sillimanite (Al$_2$SiO$_5$) | DFT (PBE) (remark: doubtful: it includes the strain energy of another functional's geometry) | formation energy: -2.84 eV/atom [expt.: formation enthalpy -2587.8 kJ/mol, or -3.3526 eV/atom (sillimanite, 298 K)]
Sr2MnFeO6 (P4/mmm) | DFT-LDA | magnetic moment: 0.64 μB/atom
Pb2SSe (P2/m), +2% biaxial strain in the (010) plane, other dimensions held | PET-MAD-S 1.6 (machine-learned potential) | energy relative to the unstrained cell: 7.947 meV/atom | mean in-plane stress, positive in tension: 2.162 GPa
monoclinic RbLiMnO$_2$ (C2/m) | r2SCAN meta-GGA | largest spin moment on one atom: 4.300 μB
tetragonal WP$_2$ (I4/mmm), using the WAs$_2$ cell parameters | LDA+SOC | density of states within about 0.2 eV of the Fermi level: 0.618 states/eV per atom | mean Fermi velocity: 4.945 10⁵ m/s
monoclinic Bi$_2$Sb$_2$Se$_3$Te$_3$ (Cm) | PBE+D3(BJ) | shortest distance from Bi to its first shell of neighbours: 2.904 Å | longest distance from Bi to its first shell of neighbours: 3.197 Å
monoclinic Pb$_2$ZrGeN$_4$ (Cm), (100) biaxial strain, ε$_∥$ = -3%, ε$_⊥$ = 0 | DFT (PBEsol) | electron effective mass: 0.44 m_e
HfZrGe2O8 (I-4), +2% biaxial strain in the (001) plane, other dimensions held | HSE06@PBE | computed smallest direct gap: 5.639 eV
orthorhombic SnHfO$_4$ (Cmmm), using the SnGeO$_4$ cell parameters | HSE06 hybrid DFT | computed band gap: 4.81 eV
trigonal ordered In$_{0.5}$Ga$_{0.5}$As (P3m1), (11$\bar{2}$0) in-plane biaxial strain of -0.75% | PET-MAD-S 1.6 (machine-learned potential) (remark: without LO-TO splitting) | highest zone-center phonon: 247 cm-1
double perovskite Cs$_2$CuBiCl$_6$, under 8 GPa pressure | SevenNet-l3i5 (machine-learned potential) | lowest optical phonon at the zone centre (negative if imaginary): 33.24 cm⁻¹
tetragonal HfVN$_2$ (P4/mmm) | SevenNet-0 (machine-learned potential) (remark: without LO-TO splitting) | highest zone-center phonon: 412 cm-1
alpha′-NaV$_2$O$_5$ | DFT (PBE) | computed band gap: 0.35 eV [expt.: optical gap 0.9 eV (single crystal, 300 K, ellipsometry)]
BN, sheet | HSE06 hybrid DFT | computed smallest direct gap: 6.131 eV
monoclinic Sn$_5$Si$_2$C$_3$ (Cm) | DFT (PBEsol) (remark: doubtful) | density of states within about 0.2 eV of the Fermi level: 0.362 states/eV per atom
Hf2ZrSe4Te2 (P3m1), -1% biaxial strain in the (0001) plane | r²SCAN+D3(BJ) | density of states within about 0.2 eV of the Fermi level: 0.173 states/eV per atom | energy relative to the unstrained cell: 1.832 meV/atom | mean in-plane stress, positive in tension: -1.185 GPa
L12 Fe$_3$Pd | r²SCAN+rVV10 (remark: doubtful) | mean Fermi velocity: 3.062 10⁵ m/s
rhombohedral ordered InAs$_{0.2}$Sb$_{0.8}$ (R3m), using the Ga$_5$AsSb$_4$ cell parameters | WC (remark: doubtful) | density of states within about 0.2 eV of the Fermi level: 0.021 states/eV per atom
cubic CuPtSb (F$\bar{4}$3m) | SevenNet-l3i5 (machine-learned potential) | volume: 19.0 Å³/atom
tetragonal Ba$_2$FeNbO$_6$ (P4/mmm), initialized in the P4/mmm phase | r2SCAN meta-GGA (remark: not the ground state) | formation energy: -2.82 eV/atom
monoclinic CoNiO$_2$ (P2/m), (010) biaxial strain, ε$_∥$ = -3%, ε$_⊥$ = 0 | DFT (PBE) | mean distance to the nearest neighbour: 2.063 Å | shortest distance from Co to its first shell of neighbours: 2.063 Å | longest distance from Co to its first shell of neighbours: 2.063 Å
HfTaNb2C4 (C2/m), -3% biaxial strain in the (001) plane | MACE-MPA-0 (machine-learned potential) | energy relative to the unstrained cell: 47.77 meV/atom | mean in-plane stress, positive in tension: -22.99 GPa
cubic CaAl$_2$S$_4$ (Fd$\bar{3}$m) | HSE06@PBE | computed band gap: 3.46 eV [expt.: CaAl2S4 (Fddd): optical gap 4.83 eV (at 13 K, by optical absorption, on a single crystal)]
Sn5CdO6 (Pmm2), +0.5% biaxial strain in the (001) plane | PBE+D3(BJ) | volume: 17.2 Å³/atom
monoclinic HfTiGe$_2$Si$_2$ (C2), (001) in-plane biaxial strain of +2.4% | WC | computed band gap: 0.00 eV
monoclinic WPtS$_2$Se$_2$ (C2/m) | MACE-MPA-0 (machine-learned potential) (remark: doubtful: it includes the strain energy of another functional's geometry) | formation energy: -0.19 eV/atom
CrB-type SrSi | r2SCAN meta-GGA | density of states within about 0.2 eV of the Fermi level: 0.298 states/eV per atom
AgAlAs2P2 (C2, no. 5) | DFT (PBEsol) | electron effective mass: 0.24 m_e
rocksalt TiN | GFN1-xTB (tight binding) | volume: 9.2 Å³/atom [expt.: volume 9.49 Å³/atom (diffraction)]
tetragonal ScMn$_2$AlAs (I4mm), using the GdMn$_2$AlAs cell parameters | DFT (PBEsol) | density of states within about 0.2 eV of the Fermi level: 0.693 states/eV per atom | spin polarisation near the Fermi level: -24.14 % | largest spin moment on one atom: 2.211 μB
In2Au2O3S3 (C2) | DFT (PBEsol) | lattice constant a: 13.14 Å | lattice constant b: 4.041 Å | lattice constant c: 8.350 Å | density: 7.272 g/cm³ | mean distance to the nearest neighbour: 2.085 Å | β of the conventional cell: 127.7 °
trigonal ordered Cd$_{0.5}$Zn$_{0.5}$O (P3m1), using the MgZnO$_2$ cell parameters | DFT (PBEsol) | mean distance to the nearest neighbour: 1.940 Å | mean distance from the Cd site to its 4 nearest neighbours: 2.061 Å